Co4CuIn5 (P4/mmm, no. 123) by PBEsol -> N(E) within ~0.2 eV of E_F 0.559 states/eV per atom, spin polarisation of the electronic states near the Fermi level 19.43 %, highest spin moment of any atom 0.543 μB
Ti4RuFe3 (I4/mmm, no. 139), (001)-plane biaxial strain: -2.25% by vdW-DF3-opt1 -> N(E) within ~0.4 eV of E_F 0.475 states/eV per atom, strain energy per atom 19.17 meV/atom, mean biaxial stress (tension positive) -10.92 GPa
O (P4_2/mnm, no. 136) by r2SCAN+rVV10 -> highest spin moment of any atom 0.831 μB
LuSeO3F (P-1, no. 2) by PBE0 -> theoretical E_g (direct) 6.550 eV
Ti2SiGeO8 (I-4m2, no. 119) by HSE06 -> electron effective mass m* 3.04 m0
ZrCd2 (I4_1/amd, no. 141), (001)-plane biaxial strain: -2.25% by PBEsol -> theoretical energy band gap 0.00 eV
PdAu6Al (I4/mmm) by PET-OMat-S (machine-learned potential) -> formation energy -0.22 eV atom⁻¹
Ta3ZnN (Cmcm, no. 63) by HSE06 -> theoretical energy band gap 0.00 eV
La2CoNiC (P4/mmm, no. 123) by MACE-MPA-0 (machine-learned potential) (remark: without LO-TO splitting) -> top zone-centre optical mode 783 1/cm
C8H10N2O3 (Cc, no. 9), at 8 GPa by DD-r2SCANH -> theoretical energy band gap 4.19 eV
IrSn4 (P3_121, no. 152) by r2SCAN -> formation energy -0.17 eV atom⁻¹
HfTi2CrC4 (C2/m, no. 12) by r2SCAN+rVV10 (remark: doubtful: it includes the strain energy of another functional's geometry) -> formation energy -0.73 eV atom⁻¹
CrAg5 (C2/m, no. 12) by LDA -> N(E) within ~0.4 eV of E_F 0.416 states/eV per atom, highest spin moment of any atom 3.645 μB
Ga4N3P (Cm, no. 8) by r2SCAN -> reflectance R at λ = 589 nm 21.90 %, refractive index n (λ = 589 nm) 2.750, refractive index n (λ = 193 nm) 2.751, k at 193 nm 1.707
SnPtS4 (P-4m2, no. 115) by LAK (remark: doubtful: it includes the strain energy of another functional's geometry) -> formation energy -0.51 eV atom⁻¹
Ta4Ir5P5 (I-4, no. 82), at 2 GPa by HSE06 -> atomic volume 17.5 Å3/atom
NiAgCu2 (P2/m, no. 10), (100)-plane biaxial strain: +2% by SevenNet-0 (machine-learned potential) -> atomic volume 13.5 Å3/atom
hcp Lu, ε_[11-20] = -0.75%, uniaxial by SevenNet-l3i5 (machine-learned potential) -> atomic volume 29.5 Å3/atom; vs experimental value: unstrained Lu (P63/mmc): volume = 29.50 Å³/atom (diffraction)
Cu3AsS4 (Amm2, no. 38) by r2SCAN -> N(E) within ~0.4 eV of E_F 0.500 states/eV per atom, energy difference ΔE with respect to the I-42m ordered configuration 85.97 meV/atom
SrMgZn2In2 (P-3m1, no. 164) by PET-OMat-S (machine-learned potential) -> second-order elastic constant C11 63.51 GPa, second-order elastic constant C12 38.53 GPa, second-order elastic constant C13 17.71 GPa, second-order elastic constant C33 45.89 GPa, second-order elastic constant C44 -13.20 GPa
LuSbO4 (P21/c), on the lattice of LuBiO4 by DD-RSH-CAM -> theoretical energy band gap 5.03 eV
Al6Si5 (R-3c, no. 167), uniaxially strained by +2% along [0001], zero transverse strain by PBEsol -> electron effective mass m* 0.25 m0
GeSe (P6_3/mmc, no. 194), at 0.5 GPa by HSE06 -> N(E) within ~0.2 eV of E_F 0.108 states/eV per atom
SrFe7O12 (Im-3, no. 204) by PBEsol -> net magnetization 0.70 μB per atom